DFT results

| Compound | Symmetry | System | Theory | Result | measured |
|---|---|---|---|---|---|
| In2Ga5P7 | R3m | +1.5% uniaxial strain along [0001] | PBEsol | volume 22 Å³/atom | - |
| trigonal Pb2As2S3Po2 | P-3m1 | - | rVV10 | density 7.149 g/cc; ⟨dNN⟩ 2.921 Å; a 4.162 Å; c lattice constant 16.70 Å; average distance from the As site to its 6 nearest neighbors 2.900 Å | - |
| As4TeO7 | P-1 | - | r²SCAN+D3(BJ) | calculated band gap Eg 1.9 eV | - |
| palmierite-type Ba3Nb2O8 | - | at a pressure of 4.5 GPa | r2SCAN | volume 16 Å³/atom | Ba3Nb2O8 (R-3m) at ambient pressure: volume = 17.29 Å³/atom (diffraction) |